DFT (r2SCAN) run on L12 Ga₃Lu finished: plasma frequency ω_p = 7.5 eV, v_F,rms = 0.96 ×10⁶ m/s, logarithmic average phonon frequency ω_log = 13 meV, Allen–Dynes root-mean-square phonon frequency ω_2 = 15 meV, Eliashberg function moment 2∫ω α²F(ω) dω = 140 meV², phonon energy at 50% of the integrated e-ph coupling strength λ = 13 meV
PBEsol + SOC run on L12 ScPt3 (space group Pm-3m) finished: plasma frequency ω_p = 4.6 eV, v_F,rms = 0.41 ×10⁶ m/s, logarithmic average phonon frequency ω_log = 14 meV, Allen–Dynes root-mean-square phonon frequency ω_2 = 15 meV, Eliashberg function moment 2∫ω α²F(ω) dω = 71 meV², phonon energy at 50% of the integrated e-ph coupling strength λ = 14 meV
DFT (r2SCAN) run on ScNiGe (space group Pnma) finished: plasma frequency ω_p = 3.6 eV, v_F,rms = 0.41 ×10⁶ m/s, density of states at the Fermi level for both spins = 0.44 per eV per atom, dimensionless electron–phonon coupling (EPC) strength λ = 0.37, transport e-ph coupling strength (λ_tr) = 0.38, energy below which phonons contribute 50% of the transport coupling constant λ_tr = 18 meV
DFT (r2SCAN) run on Sc3As2S (space group Immm) finished: Drude plasma frequency in the a direction = 4.2 eV, ω_p (E ∥ b) = 4.4 eV, plasma energy along the c axis = 4.2 eV
DFT (r2SCAN) run on 1T-rhodium ditelluride (space group P3̄m1, no. 164) finished: Drude plasma frequency in the a direction = 5.4 eV, plasma energy along the c axis = 3.9 eV
DFT (r2SCAN) run on OsScGe (space group P6̄2m, no. 189) finished: plasma frequency ω_p = 2.5 eV, v_F,rms = 0.43 ×10⁶ m/s, logarithmic average phonon frequency ω_log = 17 meV, Allen–Dynes root-mean-square phonon frequency ω_2 = 20 meV, Eliashberg function moment 2∫ω α²F(ω) dω = 150 meV², phonon energy at 50% of the integrated e-ph coupling strength λ = 16 meV
DFT (r2SCAN) run on CuLaSb₂ (space group P4/nmm, no. 129) finished: plasma frequency ω_p = 4.8 eV, v_F,rms = 0.75 ×10⁶ m/s, logarithmic average phonon frequency ω_log = 8.5 meV, Allen–Dynes root-mean-square phonon frequency ω_2 = 11 meV, Eliashberg function moment 2∫ω α²F(ω) dω = 65 meV², phonon energy at 50% of the integrated e-ph coupling strength λ = 10 meV
PBEsol + SOC run on Ir₇Lu₄Ge₆ (space group Im3̄m, no. 229) finished: plasma frequency ω_p = 2.5 eV, v_F,rms = 0.33 ×10⁶ m/s, logarithmic average phonon frequency ω_log = 15 meV, Allen–Dynes root-mean-square phonon frequency ω_2 = 18 meV, Eliashberg function moment 2∫ω α²F(ω) dω = 80 meV², phonon energy at 50% of the integrated e-ph coupling strength λ = 16 meV
DFT (r2SCAN) run on orthorhombic palladium monogermanide finished: plasma frequency ω_p = 5.2 eV, v_F,rms = 0.80 ×10⁶ m/s, logarithmic average phonon frequency ω_log = 13 meV, Allen–Dynes root-mean-square phonon frequency ω_2 = 15 meV, Eliashberg function moment 2∫ω α²F(ω) dω = 75 meV², phonon energy at 50% of the integrated e-ph coupling strength λ = 13 meV
DFT (r2SCAN) run on YPd2Ge2 (space group I4/mmm) finished: plasma frequency ω_p = 5.5 eV, v_F,rms = 0.68 ×10⁶ m/s, logarithmic average phonon frequency ω_log = 11 meV, Allen–Dynes root-mean-square phonon frequency ω_2 = 15 meV, Eliashberg function moment 2∫ω α²F(ω) dω = 110 meV², phonon energy at 50% of the integrated e-ph coupling strength λ = 11 meV
DFT (r2SCAN) run on CoDyC₂ (space group Amm2, no. 38) finished: plasma frequency ω_p = 2.2 eV, v_F,rms = 0.26 ×10⁶ m/s, logarithmic average phonon frequency ω_log = 31 meV, Allen–Dynes root-mean-square phonon frequency ω_2 = 46 meV, Eliashberg function moment 2∫ω α²F(ω) dω = 520 meV², phonon energy at 50% of the integrated e-ph coupling strength λ = 30 meV
PBEsol + SOC run on dihafnium sulfide (space group P3̄m1, no. 164) finished: plasma frequency ω_p = 3.2 eV, v_F,rms = 0.56 ×10⁶ m/s, logarithmic average phonon frequency ω_log = 15 meV, Allen–Dynes root-mean-square phonon frequency ω_2 = 20 meV, Eliashberg function moment 2∫ω α²F(ω) dω = 78 meV², phonon energy at 50% of the integrated e-ph coupling strength λ = 15 meV
PBEsol + SOC run on PdBaSb₂ (space group Cmcm, no. 63) finished: plasma frequency ω_p = 3.4 eV, v_F,rms = 0.63 ×10⁶ m/s, logarithmic average phonon frequency ω_log = 8.9 meV, Allen–Dynes root-mean-square phonon frequency ω_2 = 11 meV, Eliashberg function moment 2∫ω α²F(ω) dω = 45 meV², phonon energy at 50% of the integrated e-ph coupling strength λ = 8.7 meV
DFT (r2SCAN) run on TiGeSb (space group P4/nmm, no. 129) finished: Drude plasma frequency in the a direction = 4.7 eV, plasma energy along the c axis = 2.3 eV
PBEsol + SOC run on Sn₂PdRhBa (space group P4/nmm, no. 129) finished: Drude plasma frequency in the a direction = 4.2 eV, plasma energy along the c axis = 2.9 eV
DFT (r2SCAN) run on Ag₄PdMg₅ (space group P4/mmm, no. 123) finished: Drude plasma frequency in the a direction = 8.1 eV, plasma energy along the c axis = 7.7 eV
DFT (r2SCAN) run on IrRhTa₆ (space group Pm3̄, no. 200) finished: plasma frequency ω_p = 3.8 eV, v_F,rms = 0.53 ×10⁶ m/s, density of states at the Fermi level for both spins = 0.33 per eV per atom, dimensionless electron–phonon coupling (EPC) strength λ = 0.24, transport e-ph coupling strength (λ_tr) = 0.25, energy below which phonons contribute 50% of the transport coupling constant λ_tr = 16 meV
DFT (r2SCAN) run on Zr₄N₅ (space group C2/m, no. 12) finished: plasma frequency ω_p = 2.8 eV, v_F,rms = 0.41 ×10⁶ m/s, density of states at the Fermi level for both spins = 0.23 per eV per atom, dimensionless electron–phonon coupling (EPC) strength λ = 0.67, transport e-ph coupling strength (λ_tr) = 0.70, energy below which phonons contribute 50% of the transport coupling constant λ_tr = 36 meV
DFT (r2SCAN) run on Cu₂CaGe₂ (space group I4/mmm, no. 139) finished: plasma frequency ω_p = 6.0 eV, v_F,rms = 0.90 ×10⁶ m/s, logarithmic average phonon frequency ω_log = 15 meV, Allen–Dynes root-mean-square phonon frequency ω_2 = 18 meV, Eliashberg function moment 2∫ω α²F(ω) dω = 100 meV², phonon energy at 50% of the integrated e-ph coupling strength λ = 16 meV
DFT (PBEsol) run on Co₅Ge (space group Cmmm, no. 65) finished: spin-resolved plasma frequency (majority channel) = 3.5 eV, N(E_F) for majority spin = 0.28 per eV per atom, majority-spin electron–phonon coupling constant λ = 0.16, majority-spin transport electron-phonon coupling constant = 0.18, plasma frequency of the minority-spin carriers = 2.5 eV, minority-spin electronic density of states N_↓(E_F) = 0.88 per eV per atom
DFT (r2SCAN) run on AgLaSb₂ (space group P4/nmm, no. 129) finished: Drude plasma frequency in the a direction = 5.5 eV, plasma energy along the c axis = 0.94 eV [experiment: plasma energy 5.01 eV (single crystal, in the basal plane, 295 K, reflectivity)]
DFT (r2SCAN) run on Ga₂SrBaGe₂ (space group P6₃/mmc, no. 194) finished: plasma frequency ω_p = 3.2 eV, v_F,rms = 0.52 ×10⁶ m/s, logarithmic average phonon frequency ω_log = 7.9 meV, Allen–Dynes root-mean-square phonon frequency ω_2 = 9.6 meV, Eliashberg function moment 2∫ω α²F(ω) dω = 100 meV², phonon energy at 50% of the integrated e-ph coupling strength λ = 6.8 meV
DFT (r2SCAN) run on MgNi3Si6 (space group R-3m) finished: Drude plasma frequency in the a direction = 5.6 eV, plasma energy along the c axis = 4.6 eV
DFT (r2SCAN) run on LiNiH3 (space group Pm-3m) finished: plasma frequency ω_p = 6.3 eV, v_F,rms = 0.85 ×10⁶ m/s, density of states at the Fermi level for both spins = 0.14 per eV per atom, dimensionless electron–phonon coupling (EPC) strength λ = 0.27, transport e-ph coupling strength (λ_tr) = 0.31, energy below which phonons contribute 50% of the transport coupling constant λ_tr = 91 meV